trigonal Bi2 Fe1 O6 (P321, trigonal) / r²SCAN+U / ΔE_f: -1.2 eV per atom
rhombohedral Ag1 Ga2 Li2 (R3̄m, rhombohedral) / r2SCAN / clean-limit λ_L (r2SCAN, SOC-corrected where applicable): 35 nm / clean-limit coherence length (r2SCAN, with any SOC correction): 2277 nm / electron–phonon coupling constant times mean square phonon energy (r2SCAN, including any spin–orbit correction): 165 meV² / α²F-weighted log-average phonon energy from r2SCAN, including any correction for SOC: 12.5 meV
monoclinic Co2 Nd5 O12 (C2/m, monoclinic) / r2SCAN / ΔE_f: -2.8 eV per atom
monoclinic Al1 Ni3 Y1 Zn1 (P2/m, monoclinic) / r²SCAN, from the optical spectrum / free-carrier plasma frequency ω_p: 4.88 eV
monoclinic Mg3 O12 Si4 (Cc, monoclinic), (001) surface plane / r²SCAN+rVV10 / surface energy σ: 0.1 J/m²
rhombohedral Bi2 S2 Se1 (R3̄m, rhombohedral) / AMSET without the carriers' screening of phonons (r²SCAN's bands fitted to HSE06's, with spin-orbit coupling) / polar optical phonon (POP) fraction of intrinsic hole scattering at 600 K: 87 % / best-to-worst-axis S²σ ratio at 600 K from AMSET, at the hole concentration that maximises the best-axis S²σ: 1.1 / maximum p-type power factor along the best axis at 600 K from AMSET: 15.8 μW/(cm K²) / σ (p = 10¹⁹ cm⁻³, 600 K, AMSET): 10 S/cm / μ_p from AMSET at 600 K and 10¹⁹ holes/cm³: 6 cm²/(V s)
epsilon-GaTe (P-6m2) / r2SCAN / net magnetization: 0.0 Bohr magnetons per atom
orthorhombic Ga1 Li1 O2 (Pna2₁, orthorhombic) / r²SCAN+rVV10 / highest principal lattice thermal conductivity (LTC) at room temperature from an r2SCAN phonon BTE calculation: 25.17 W/mK
tetragonal Ag1 La1 O1 Se1 (P4/nmm, tetragonal) / r2SCAN / highest principal lattice thermal conductivity (LTC) at room temperature from an r2SCAN phonon BTE calculation: 2.32 W/mK
BaIn2I6 (R3) / AMSET (on r²SCAN's bands) / μ_e in the photodiode: 1.8 cm²/(V s) / photodiode hole mobility μ_h: 0.9 cm²/(V s)
trigonal Al1 Ge1 Se3 (P3̄1m, trigonal) / DD-RSH-CAM with spin-orbit coupling / theoretical bandgap: 2.3 eV
CuInSnS4 (Imma) / HSE06 / theoretical bandgap: 1.3 eV [experiment: CuInSnS4 (alloy, Fd-3m): band gap = 1.58 eV (80 K, photoluminescence)]
rhombohedral ordered Ga₀.₅Al₁.₅O₃ (R3̄, rhombohedral) / r2SCAN / incompressibility: 251 GPa
cubic ordered Cd₀.₂₅Zn₀.₇₅S (P4̄3m, cubic) / r2SCAN / net magnetization: 0.0 Bohr magnetons per atom
tetragonal Cd2 Hg1 (I4/mmm, tetragonal) / r2SCAN / crystallographic density D_x: 10.32 g/cc / E_compound − E_competing phases: -2 meV atom⁻¹ / cohesive energy per atom: 0.87 eV per atom / electronic density of states at the Fermi level N(E_F): 0.28 per eV per atom
orthorhombic Cl4 I1 Tl1 (Fddd, orthorhombic) / r2SCAN / V/N: 33 Å^3/atom